Calculated properties

KLiTiO3 (space group Cmcm) by HSE06 -> E_form -2.63 eV per atom
rhombohedral arsenic telluride by vdW-DF3-opt2 -> magnetic moment per atom 0.00 μ_B/atom
Rb2LiSeI (space group P4/nmm) by DD-r²SCANH with spin-orbit coupling -> DD-r2SCANH minimum direct gap minus fundamental gap 0.00 eV
β-magnesium chloride (space group P-3m1) by r²SCAN+rVV10 -> ρ_calc 2.39 g cm⁻³, energy relative to competing phases -1063 meV atom⁻¹, energy of cohesion 3.71 eV per atom; vs experiment: MgCl2 (R-3m): cohesive energy 247.4 kcal/mol (298 K); MgCl2 (chloromagnesite, R-3m): density 2.333 g/cm³ (298 K, X-ray diffraction)
LiSn2Se3 (space group Immm) by anisotropic Eliashberg theory in r²SCAN -> superconducting transition temperature from anisotropic Eliashberg theory with the r2SCAN functional 11.1 K
Sr2AlSbO6 (space group I4/m) by r²SCAN -> magnetic moment per atom 0.00 μ_B/atom
CsAsF4 (space group P21) by DD-r²SCANH with spin-orbit coupling -> computed energy band gap 9.01 eV
2H-lead iodide by r²SCAN+rVV10 -> electron effective mass for density of states calculations 0.45 m_e, minimum directional electron effective mass 0.27 m_e, electron effective mass in the heaviest direction 1.56 m_e, energy separation to the next conduction band at the CBM 0.88 eV, m*_DOS,h 1.15 m_e, minimum eigenvalue of the hole effective-mass tensor 0.88 m_e
La3Yb (space group Pm-3m) by PBEsol with the coupling to phonons -> Sommerfeld constant γ 27.44 mJ/(mol K²)
Au2Ga2Te (space group I4/mmm), wavelength: 633, thickness: 10 by PBEsol, for the best-conducting or the mean polarisation -> lowest plasmon energy for the electric field along the most conductive direction or averaged over directions 14.77 eV
titanium dioxide (space group P-31m) by r²SCAN+rVV10 -> cell volume per atom 10.1 Å³ per atom; vs experiment: TiO2 (P42/mnm): volume 10.41 Å³/atom (diffraction)
stannite Cu2HgGeTe4 (space group I-42m) by r²SCAN+rVV10 -> magnetic moment per atom 0.00 μ_B/atom
Zn2BrF3 (space group P21) by r²SCAN, with polar phonons by Feynman's polaron -> mp* (large electron polaron) 0.973 m_e
LiBi(CO3)2 (space group Pmn21) by r²SCAN -> ρ_calc 4.97 g cm⁻³, energy relative to competing phases 71 meV atom⁻¹, energy of cohesion 5.15 eV per atom
MoO3·H2O (space group Cmc21) by r²SCAN+D4 -> E_form -1.64 eV per atom; vs experiment: H2MoO4 (white, P-1): formation enthalpy -256.9 kcal/mol (298 K)
HfAsI (space group P3m1) by r²SCAN+D4 -> electron effective mass for density of states calculations 4.33 m_e, minimum energy separation to the next conduction band for states near the CBM 0.93 eV, minimum directional electron effective mass 0.83 m_e, electron effective mass in the heaviest direction 2.53 m_e, energy separation to the next conduction band at the CBM 1.35 eV, m*_DOS,h 4.16 m_e
LuNiAs (space group P-62m) by a learned potential, quasi-harmonic to first order, on a structure that the potential relaxed and DFT didn't -> thermal expansion coefficient along the c axis at 300 K from a machine-learned potential 9.9 ppm/°C
AgCu2AsTe4 (space group I-42m) by isotropic Eliashberg theory in PBEsol -> Tc (isotropic Migdal–Eliashberg) 0.0 K
Ni5PdGaTe2 (space group I4mm) by isotropic Eliashberg theory in PBEsol -> Tc (isotropic Migdal–Eliashberg) 0.0 K
LiCaCd (space group Imm2), wavelength: 670, thickness: 10 by PBEsol, for the best-conducting or the mean polarisation -> lowest plasmon energy for the electric field along the most conductive direction or averaged over directions 8.20 eV
KInCl (space group P4/nmm) by r²SCAN+rVV10 -> cell volume per atom 31.3 Å³ per atom
Ba2Cd2P (space group R-3m) by r²SCAN -> majority-minus-minority spin polarisation of the current 0.0 %
NaAlGe (space group P4/nmm) by GGA-PBEsol -> magnetic moment per atom 0.00 μ_B/atom
Gd2Mo2C2N (space group C2/m) by r²SCAN -> cell volume per atom 14.8 Å³ per atom